Computed values

ZnHgSe2 (P-4m2) by DFT-PBE => volume per atom 26.9 Å^3/atom
wurtzite BP (P6₃mc, hexagonal), pressurized to 4 GPa by DFT-PBE => calculated direct gap Eg,dir 2.754 eV [lab value: BP (F-43m): smallest direct gap = 4.25 eV (film, photo- and electroreflectance)]
Pd, under biaxial strain of -2% in the (001) plane by DFT-PBEsol => mass density 12.27 g/cm3, mean nearest-neighbour (NN) spacing 2.686 angstrom, distance from palladium to the closest atom in its first coordination shell 2.686 angstrom, longest Pd bond length in the first coordination shell 2.756 angstrom, out-of-plane strain ε⊥ for the (001) orientation 3.014 % [lab value: unstrained Pd (Fm-3m): density = 12 g/cm³ (near STP)]
TaAl₃ (I4/mmm, tetragonal), fixed VAl₃ cell by PW91 => near-Fermi-level density of states (DOS, window half-width ≈ 0.2 eV) 0.131 states/eV per atom